Computed values

| crystal | symmetry | system | method | remark | result | observed |
|---|---|---|---|---|---|---|
| NbPSe | P4/nmm | - | HSE06 hybrid DFT | - | density of states within about 0.2 eV of the Fermi energy 0.369 states/eV per atom | - |
| C7H4Br2O | P21/m | - | r²SCAN+rVV10 | - | average volume per atom 12.5 A^3/atom | volume = 12.96 Å³/atom (123 K, diffraction) |
| PbHg4Te5 | R-3m | on the lattice of Cd4PbTe5 | HSE06 hybrid DFT | - | density of states within about 0.2 eV of the Fermi energy 0.357 states/eV per atom | - |
| ZnWO4 | I41/a | - | PET-OMat-S (machine-learned potential) | - | average volume per atom 11.7 A^3/atom | ZnWO4 (P2/c): volume = 11.03 Å³/atom (diffraction) |
| AuCdSb | P213 | - | HSE06 hybrid DFT | - | calculated electronic band gap 0.00 eV | - |
| C4H10S | P1 | - | HSE06+D3(BJ) | - | calculated electronic band gap 5.24 eV | - |
| Y5PAs4 | Immm | - | r2SCAN meta-GGA | - | average volume per atom 24.3 A^3/atom | - |
| MgSnSb2 | I-42d | - | GGA-PBEsol | - | bulk elastic modulus 39 GPa | - |
| In3Mg | Pm-3m | - | PET-OMat-S (machine-learned potential) | without LO-TO splitting | highest optical phonon frequency at Γ 151 cm⁻¹ | - |
| W6Nb7O30 | P3 | - | GGA-PBEsol | - | lowest ω_opt(Γ) (< 0 if imaginary) -141.1 cm⁻¹ | - |
| TaMoCo5Cu | P4/mmm | - | GGA-PBEsol | - | elastic modulus C13 207.8 GPa; elastic modulus C33 399.6 GPa; elastic modulus C44 164.3 GPa; maximum site-projected spin moment 0.218 Bohr magnetons; ν_H 0.282; longitudinal wave speed c_L in a polycrystal 6.244 km s⁻¹ | - |
| Re7V2 | P-3m1 | - | optB88-vdW | - | density of states within about 0.2 eV of the Fermi energy 0.856 states/eV per atom | - |
| La4SbTe3 | Cmmm | on the lattice of La4AsTe3 | HSE12s | - | calculated electronic band gap 0.00 eV | - |
| YB2C | Pmma | on the lattice of UB2C | GGA-PBEsol | - | average nearest-neighbor distance ⟨d_NN⟩ 1.715 Å; ⟨d⟩ from the Y site to its 16 NNs 2.702 Å | - |
| InS | P63/mmc | at 2 GPa | TASK | - | hole eff. mass (directional harmonic avg.) 0.407 m_0 | - |
| SnMoHf2Te6S2 | P2/m | - | r²SCAN+rVV10 | - | average volume per atom 29.0 A^3/atom | - |